Simulation summary

Q: What does rVV10 give for tetragonal Ti2NbN3 (001) in I4/mmm, tetragonal (d_slab = 6.4 Å)?
A: The work function is 3.31 eV.

As measured, La2Zr2O7 (Fd-3m) has a formation enthalpy of -4102 kJ/mol (powder, 298 K, high-temperature oxide melt drop solution calorimetry).
Task: estimate the r2SCAN+rVV10 result for La2Zr2O7 pyrochlore.
Answer: formation energy -3.86 eV per atom